Compound, Space group, System, Theory, Calculated lowest direct bandgap [eV], experimental value
GaIn2As3, "I-4m2, no. 119", -, LAK, 0.695, -
Li2NaSb, "Fm-3m, no. 225", -, HSE06@PBE, 2.464, -
Al2GaAs3, "I-4m2, no. 119", -, GW (G0W0@PBEsol), 2.050, -
alpha-magnesium hydride, "P42/mnm, no. 136", -, LDA, 4.375, -
LiHF2, R-3m, -, r2SCAN+D3(BJ), 9.325, -
rock-salt potassium hydride, -, -, HSE06@PBE, 4.506, -
sulvanite-type copper niobium sulfide, -, -, HSE, 3.192, -
cuprite copper(I) oxide, -, -0.5% (001) biaxial strain, HSEsol, 2.075, unstrained Cu2O (Pn-3m): band gap = 2.0 eV (0 K)
ScGaAlN3, P3m1, -, HSEsol, 3.256, -
BeCa2N2, "I4/mmm, no. 139", -, HSE06@PBE, 2.240, -
α-lithium oxide, -, +1% (001) biaxial strain, HSE, 6.962, -
indium antimonide, "F-43m, no. 216", using the GaSb cell parameters, r2SCANh, 1.891, "unstrained InSb (sphalerite, F-43m): band gap = 0.17 eV (300 K, direct)"
O3-sodium cobalt oxide, "R-3m, no. 166", "(0001)-plane biaxial strain: +1%, cell clamped out of plane", LDA (VWN), 0.789, -
SiSn, P63mc, "+2.25% biaxial strain in the (0001) plane, other dimensions held", PBE0, 1.163, -
periclase (magnesium oxide), -, pressurized to 3 GPa, B3LYP, 7.139, "MgO (magnesia, Fm-3m) at ambient pressure: band gap = 7.8 eV"
w-BN, P63mc, +1% biaxial strain in the (10-10) plane, HSE06@PBE, 9.901, "BN (hexagonal (h-BN), P63/mmc): smallest direct gap = 6.45 eV (film, doped, 300 K, photocurrent excitation spectroscopy)"
BeHgZnTe3, P3m1, -, LDA, 0.409, -
zinc aluminum selenide, "I-4, no. 82", -, rSCAN, 2.877, "band gap = 3.68 eV (single crystal, 10 K, direct, from A exciton series limit, E||c, excitonic reflection spectra)"
MgZn2O3, I-4m2, -1% biaxial strain in the (100) plane, HSE06@PBE, 3.252, "MgZn2O3 (alloy, P63mc): band gap = 3.99 eV (film, optical transmission)"
HgMgS2, "P-4m2, no. 115", using the CdHgS2 cell parameters, HSEsol, 1.896, -
tetragonal silicon disulfide, "I-42d, no. 122", -, GGA-PBEsol, 3.005, -
potassium lanthanum sulfide, "R-3m, no. 166", -, HSE06@PBE, 3.842, -
KO3Cl phase II, R3m, -, HSE06@PBE, 6.762, KO3Cl (P21/m): band gap = 8.0 eV (reflection and photoemission yield spectra)
rhombohedral YOF, R-3m, at 10 GPa, GGA-PBEsol, 5.068, YOF (R-3m) at ambient pressure: band gap = 7.2 eV (powder)
calcium metasilicate, "R-3c, no. 167", -, SCAN, 4.351, -
CuAu-type GaInP2, -, -, LDA, 0.777, "Ga0.5In0.5P (alloy, F-43m): band gap = 1.9 eV (298 K, direct, disordered, lattice-matched to GaAs, spectroscopic ellipsometry)"
rock-salt barium oxide, "Fm-3m, no. 225", pressurized to 1.5 GPa, GGA-PBEsol, 1.760, "BaO (NaCl type, Fm-3m) at ambient pressure: smallest direct gap = 3.98 eV (single crystal, 2 K, direct gap at X point)"
wurtzite BP, P63mc, -, HSE06@PBE, 3.596, "BP (F-43m): smallest direct gap = 4.25 eV (film, photo- and electroreflectance)"
SrNaAs, "P-62m, no. 189", -, HSE06@PBE, 1.651, -
InB3N4, "P-43m, no. 215", +1.5% (001) biaxial strain, HSE06@PBE, 4.394, -
brucite MgH2O2, "P-3m1, no. 164", -, PBE+D3(BJ), 4.585, -
AlB2N2P, "P3m1, no. 156", -2% (0001) biaxial strain, BLYP, 1.571, -